Calculated properties

According to r2SCAN, Cs2KIrO6 (space group Fm-3m, no. 225) has an energy separation between the two highest valence bands of 0.00 eV.

According to HSE06, Na2CaCdAs2 (space group Pmc21, no. 26) has a theoretical E_g (direct) of 0.87 eV and a theoretical band gap in the presence of spin-orbit coupling of 0.79 eV.

At the r2SCAN level, Sm6TcO12 (space group R-3, no. 148) shows a hole effective mass in the ab plane of 35 m0 and a hole eff. mass (c direction) of 3.5 m0.

According to r2SCAN, MgPtZn (space group Imma, no. 74) has an intraband plasma frequency of 5.93 eV, a Fermi velocity v_F (rms) of 8.96 ×10⁵ m/s, a ρ_0λ product of 13.2 ×10⁻¹⁶ Ω m², a min. plasma freq. of 4.22 eV, an ω_p,max of 7.16 eV and a ρλ product along the best axis of 9.06 ×10⁻¹⁶ Ω m².

At the r2SCAN level, Ca4AsP2 (space group I-42d, no. 122) shows an As 4s electron count per atom (filled states) of 1.8, an occupied As 4s band center relative to the Fermi level of -9.40 eV, an As 4p electron count per atom (filled states) of 4.8, an occupied As 4p band center relative to the Fermi level of -1.17 eV, a P 3p electron count per atom (filled states) of 4.8 and an occupied P 3p band center relative to the Fermi level of -1.16 eV.

According to r2SCAN + SOC, Ta4Cr3Fe (space group Pmmm) has an orbital moment of Fe for c-axis magnetisation of 0.006 μB and a m_orb(Fe) for M ∥ b of 0.011 μB.

According to r2SCAN, Ti2TaAl3 (space group Cmmm, no. 65) has a C_abs/V of a small sphere in water (400–700 nm) of 16 μm²/μm³ and a C_abs/V of a small sphere in water (700–1350 nm) of 6.2 μm²/μm³.

At the r2SCAN + SOC level, CaYFe2O6 (space group Pmn21) shows a magnetic anisotropy constant K of 0.39 MJ/m³ and a magnetocrystalline anisotropy energy of 0.13 meV per magnetic atom.

According to HSE06, silicon dioxide (space group I-4, no. 82) has a theoretical E_g (direct) of 7.58 eV and a theoretical band gap in the presence of spin-orbit coupling of 7.58 eV. Experiment gives SiO2 (P42/mnm) an optical gap of 8.75 eV (single crystal, 290 K, optical absorption threshold). Experiment gives SiO2 (phase not stated) a band gap of 9.0 eV (indirect).

At the r2SCAN level, LaScAu4Zn2 (space group R-3m, no. 166) shows a density of electronic states at ε_F of 0.59 per eV per atom.

According to r2SCAN, Sr2Pd4Ga3Sb (space group P-4m2, no. 115) has a perceptual lightness L* of 85, an a* value of -1, a CIELAB b* (+ yellow, − blue) of 12 and a C*_ab of 12.

At the HSE06 level, Rb3KMg2Cl8 (space group P-3m1, no. 164) shows a theoretical E_g of 6.23 eV.

According to r2SCAN, YTiSbO6 (space group P312, no. 149) has a ratio of bulk modulus to shear modulus of 2.16, a longitudinal sound velocity v_L of 7.07 km/s, a transverse speed of sound of 3.79 km/s, a Debye velocity of 4.23 km/s, a Debye characteristic temperature of 542 K and a minimum lattice thermal conductivity of 1.5 W/(m K).

According to r2SCAN+rVV10, CoSb2O3At2 (space group P-1) has a largest sphere-integrated spin magnetic moment of 2.41 μB.

At the r2SCAN+rVV10 level, HgZrSe2 (space group R-3m, no. 166) shows an energy separation between the two highest valence bands of 0.17 eV.

At the r2SCAN+U level, NiAsO4 (space group I41md, no. 109) shows an effective mass of electrons in the (001) plane of 3.2 m0 and an electron effective mass m_e* along the c direction of 1.9 m0.

According to HSE06, KPbTiCl6 (space group Cc) has a theoretical E_g (direct) of 2.75 eV and a theoretical band gap in the presence of spin-orbit coupling of 2.68 eV.

According to r2SCAN, TiFeRh4Zn2 (space group P4/mmm, no. 123) has a second-order elastic constant C11 of 349 GPa, a second-order elastic constant C12 of 124 GPa, a second-order elastic constant C13 of 161 GPa, a second-order elastic constant C33 of 308 GPa, a second-order elastic constant C44 of 114 GPa and a second-order elastic constant C66 of 71.9 GPa.

At the r2SCAN level, Ni3Bi4 (space group C2/m) shows a bare intraband plasma frequency ħω_p of 5.06 eV, a minimum Drude plasma frequency over polarization directions of 3.88 eV, a ħω of the lowest plasmon of 16.04 eV, a localised surface plasmon Q factor (−ε_1/ε_2) for 633 nm light of 0.45, a percentage of solar radiation absorbed by an opaque slab of 32 % and a luminous transmittance of a 10 nm thick film of 23 %.

According to r2SCAN, YNi3Rh2 (space group Cmmm) has an E_f of -0.35 eV atom⁻¹.

At the r2SCAN level, AgAl2 (space group Pmmn, no. 59) shows an Ag 4d electron count per atom (filled states) of 9.8, an occupied Ag 4d band center relative to the Fermi level of -5.85 eV, an Al 3p electron count per atom (filled states) of 2.2 and an occupied Al 3p band center relative to the Fermi level of -4.40 eV.

At the r2SCAN level, Ba3YBi2O9 (space group P-3m1, no. 164) shows a ρλ along the worst axis of 184 ×10⁻¹⁶ Ω m².

At the r2SCAN level, SrIrO3 (space group C2/c) shows a Fermi-level density of states g(E_F) in the presence of SOC of 0.36 per eV per atom.

At the r2SCAN level, Sr2Cu4BiAs3 (space group P-4m2, no. 115) shows a bare intraband plasma frequency ħω_p of 4.39 eV, a minimum Drude plasma frequency over polarization directions of 1.49 eV, a ħω of the lowest plasmon of 13.83 eV, a percentage of solar radiation absorbed by an opaque slab of 49 %, a luminous transmittance of a 10 nm thick film of 40 % and a bandwidth of hyperbolic dispersion of 0.73 eV.

According to r2SCAN+rVV10 shifted to the HSE06 gap, Cs2Sn2O3 (space group Pnma, no. 62) has a direct absorption edge (α = 1 μm⁻¹) of 3.48 eV, a theoretical absorption onset energy minus bandgap of 0.07 eV, a direct absorption edge (α = 10 μm⁻¹) of 3.83 eV, a direct absorption coefficient at 589 nm of 0.00 per μm and a η_max of an ideal 0.5 μm thick solar cell (direct transitions only) of 1.3 %.

At the r2SCAN+rVV10 level, LiTlReCl6 (space group P-31c, no. 163) shows a hole effective mass in the ab plane of 4.3 m0 and a hole eff. mass (c direction) of 3.3 m0.

At the r2SCAN+U level, BaCuFeF7 (space group Cc) shows a F 2p electron count per atom (filled states) of 5.7 and a centroid of the occupied F 2p PDOS (E_VBM = 0) of -2.99 eV.

At the r2SCAN level, La2Ni3CuSi4 (space group P-4m2) shows a lanthanum 5d density of states at the Fermi energy per eV per lanthanum atom of 0.59, a lanthanum 4f density of states at the Fermi energy per eV per lanthanum atom of 0.076, a nickel 3d density of states at the Fermi energy per eV per nickel atom of 0.43, a copper 3d density of states at the Fermi energy per eV per copper atom of 0.13 and a silicon 3p density of states at the Fermi energy per eV per silicon atom of 0.33.

According to r2SCAN, AgPdSe4 (space group P2/m) has a perceptual lightness L* of 79, an a* value of -2, a CIELAB b* (+ yellow, − blue) of 2 and a C*_ab of 3.

According to r2SCAN+rVV10 shifted to the HSE06 gap, Na2LaNdSe4 (space group P2/m, no. 10) has a zero-frequency electronic refractive index of 2.38, a clamped-ion dielectric permittivity ε(∞) of 5.66, a 589 nm refractive index of 2.56, a Δn(λ → ∞) of 0.132, a birefringence at a wavelength of 589 nm of 0.173 and a direct absorption edge (α = 1 μm⁻¹) of 3.24 eV.

At the r2SCAN+rVV10 level, Fr4RuO4 (space group I4/m, no. 87) shows a volume per atom of 25.4 Å³/atom.

At the r2SCAN level, Cu6Au2Ga (space group C2/m, no. 12) shows an absorptive part of the interband relative permittivity at 3 eV of 8.0 and an absorptive part of the interband relative permittivity at 5 eV of 5.2.